Computed values

1. In6HgCu6SrO14 [R-3]: HSE E_f -1.3 eV atom⁻¹
2. FeHf5Sb2 [I4/mcm]: r²SCAN E_f -0.4 eV atom⁻¹
3. ScTlS2 [R-3m]: r2SCAN+rVV10 E_f -1.6 eV atom⁻¹
4. ordered W0.5Mo0.5S2 [Pmma]: rev-vdW-DF2 E_f -0.9 eV atom⁻¹
5. ordered In0.5Al0.5BO3 [R32]: r²SCAN E_f -2.6 eV atom⁻¹
6. Tl13Sb5O2 [P-1]: r2SCAN+rVV10 E_f -0.3 eV atom⁻¹
7. brownmillerite-type AlMnSr2O5: SCAN E_f -3.0 eV atom⁻¹
8. Heusler FeCo2Ge [Fm-3m]: r²SCAN E_f -0.2 eV atom⁻¹ [expt.: formation enthalpy = -46.39 kJ/mol (powder, 298 K, high-temperature direct synthesis calorimetry)]
9. ordered InAs0.25P0.75 [Amm2]: r2SCAN+rVV10 E_f -0.3 eV atom⁻¹
10. trirutile WTaLiO6: r²SCAN E_f -2.7 eV atom⁻¹
11. Al2CuPS2 [I-4m2]: r²SCAN E_f -0.9 eV atom⁻¹
12. Ge3Se5F2 [P2_1]: HSE06+D3 E_f -0.8 eV atom⁻¹
13. V6Zr4ScYN6 [Pmm2]: r²SCAN E_f -1.3 eV atom⁻¹
14. Zr2AlSiTe2 [P-4m2]: r²SCAN E_f -0.8 eV atom⁻¹
15. LiFeVO4 [Imma]: r2SCAN+U E_f -2.2 eV atom⁻¹
16. SnTi2Sr4O10 [Cmce]: HSE E_f -2.9 eV atom⁻¹
17. Ba3GeO5 [I4/mcm]: HSE E_f -2.6 eV atom⁻¹
18. BeLaB3O7 [Pc]: HSE E_f -2.9 eV atom⁻¹
19. Ba2Na2O3 [R-3m]: r2SCAN+rVV10 E_f -2.2 eV atom⁻¹
20. BaB2S [P4/nmm]: r2SCAN+rVV10 E_f -1.2 eV atom⁻¹
21. Mo5O12 [P213]: HSE E_f -1.9 eV atom⁻¹
22. hexagonal Gd2O3 [P-3m1]: r2SCAN+rVV10 E_f -3.8 eV atom⁻¹ [expt.: Gd2O3 (Ia-3): formation enthalpy = -1819.6 kJ/mol (298.15 K)]
23. RhNiV [Imm2]: r²SCAN E_f -0.3 eV atom⁻¹
24. YNdB2N4 [C2]: r²SCAN E_f -1.6 eV atom⁻¹
25. AlFe5Zr3 [P6_3/mcm]: r²SCAN E_f -0.3 eV atom⁻¹
26. Mo2RbO4 [C2/c]: r²SCAN E_f -2.0 eV atom⁻¹
27. V3AlMg2Ag2O12 [Cc]: GGA-PBEsol E_f -2.2 eV atom⁻¹
28. BePt4 [I4/m]: r²SCAN E_f -0.3 eV atom⁻¹
29. V2ThAc2N6 [I4/mmm]: r²SCAN E_f -1.5 eV atom⁻¹
30. In3Se4S [R-3m]: r2SCAN+rVV10 E_f -0.5 eV atom⁻¹
31. Ta2C [Pbcn]: r²SCAN E_f -0.6 eV atom⁻¹ [expt.: Ta2C (P-3m1): formation enthalpy = -0.682 eV/atom (298 K)]
32. ScYCaO4 [Pnma]: r²SCAN E_f -3.7 eV atom⁻¹